DFT results

Calculations on a Fe atom occupying a Cu lattice site (Fe_Cu) in V5Cu in #12 (1 in 4) with r2SCAN yield a density of states within about 0.4 eV of the Fermi level of 1.138 states/eV per atom. With HISS, we obtain for Al4Zr2C5 in #12 a density of states within about 0.4 eV of the Fermi level of 0.073 states/eV per atom. With r2SCAN+rVV10, we obtain for a neutral Pd-on-P antisite (Pd_P) in MgPd3P in #2 (30-atom cell) a density of states within about 0.4 eV of the Fermi level of 0.389 states/eV per atom. With r2SCAN, we obtain for a Ga atom occupying a Si lattice site (Ga_Si) (site 2 of 2) in Pd2Si in #157 (1 in 9) a density of states within about 0.4 eV of the Fermi level of 0.245 states/eV per atom. With HSE06, we obtain for an Au atom occupying a Pd lattice site (Au_Pd) (next to 3 Al and 8 Mg) in Mg4Pd2GaAl in #187 (1 in 8) (remark: doubtful) a density of states within about 0.4 eV of the Fermi level of 0.218 states/eV per atom. Calculations on Fe substituting for Co (site 1 of 2) in MoCo3 in I4/mmm (4.17% Fe) with r2SCAN yield a density of states within about 0.4 eV of the Fermi level of 0.819 states/eV per atom, a spin polarisation near the Fermi level of -25.74 %, a net spin moment of the cell of 19.04 μB and a largest spin moment on one atom of 2.661 μB. Calculations on a neutral C interstitial (C_i) in TiCuAl6 in #65 (32-atom cell) with BEEF-vdW yield a density of states within about 0.4 eV of the Fermi level of 0.416 states/eV per atom. Calculations on In5Al2N3As4 in #160 with v2-sregTM yield a density of states within about 0.4 eV of the Fermi level of 0.077 states/eV per atom. With PBEsol, we obtain for Y12Pb2As7Sb7 in R-3 (far pair) a density of states within about 0.4 eV of the Fermi level of 0.311 states/eV per atom and an interaction energy of the pair (negative for attraction) of -0.035 eV. Calculations on a Zr atom occupying a Sc lattice site (Zr_Sc) (6-fold site) in Sc3Cu4Ge4 in #12 (1 in 9) with r2SCAN yield a density of states within about 0.4 eV of the Fermi level of 0.233 states/eV per atom. Calculations on Al2B5N5As2 in #160 with LDA yield a density of states within about 0.4 eV of the Fermi level of 0.104 states/eV per atom. With LDA, we obtain for BaAgAlH6 in F-43m a density of states within about 0.4 eV of the Fermi level of 0.074 states/eV per atom. With r2SCAN, we obtain for a Ga atom occupying a Hf lattice site (Ga_Hf) (4-fold site) in Hf3Si2 in #127 (1 in 18) a density of states within about 0.4 eV of the Fermi level of 0.517 states/eV per atom. With LDA, we obtain for Ca8Mg4Pd11AuAs16 in #119 a density of states within about 0.4 eV of the Fermi level of 0.354 states/eV per atom. With optB88-vdW, we obtain for Hf3Ni4As4 in #1 a density of states within about 0.4 eV of the Fermi level of 0.351 states/eV per atom. With N12, we obtain for an Au atom occupying a Co lattice site (Au_Co) in CoCuIn in #63 (1 in 8) a density of states within about 0.4 eV of the Fermi level of 0.711 states/eV per atom, a spin polarisation near the Fermi level of -5.20 %, a net spin moment of the cell of 1.1 μB and a largest spin moment on one atom of 1.233 μB. With r2SCAN+D3(BJ), we obtain for Li2PdSb in #216 a density of states within about 0.4 eV of the Fermi level of 0.291 states/eV per atom. Calculations on Ti2Sn in P63/mmc with r2SCAN yield a density of states within about 0.4 eV of the Fermi level of 0.773 states/eV per atom. Calculations on NiPt in C2/m with r2SCAN+rVV10 yield a density of states within about 0.4 eV of the Fermi level of 1.055 states/eV per atom, a spin polarisation near the Fermi level of -56.20 % and a largest spin moment on one atom of 0.941 μB. Experimentally, Ni0.5Pt0.5 (alloy, Fm-3m) has an ordered moment of 0.28 μB (for Ni, magnetic diffuse neutron scattering). With HSEsol, we obtain for S substituting for O in rutile WO2 in P42/mnm (25% S) a density of states within about 0.4 eV of the Fermi level of 0.212 states/eV per atom. With LDA, we obtain for TiNbMo2 in #216 a density of states within about 0.4 eV of the Fermi level of 1.136 states/eV per atom. Calculations on TiMo3N4 in P3m1 with HSE06 yield a density of states within about 0.4 eV of the Fermi level of 0.315 states/eV per atom. With PBEsol, we obtain for Pb substituting for Ge (next to 4 Co) in Sr2RuCo3Ge4 in C222 (1 in 12) (remark: doubtful: it relaxed to a cell whose proportions differ from the given one's by over 8%) a density of states within about 0.4 eV of the Fermi level of 0.615 states/eV per atom. Calculations on a neutral Ba vacancy (site 2 of 2) in Ba3ZrRu2O9 in P63/mmc (30-atom cell) with r2SCAN yield a density of states within about 0.4 eV of the Fermi level of 0.489 states/eV per atom.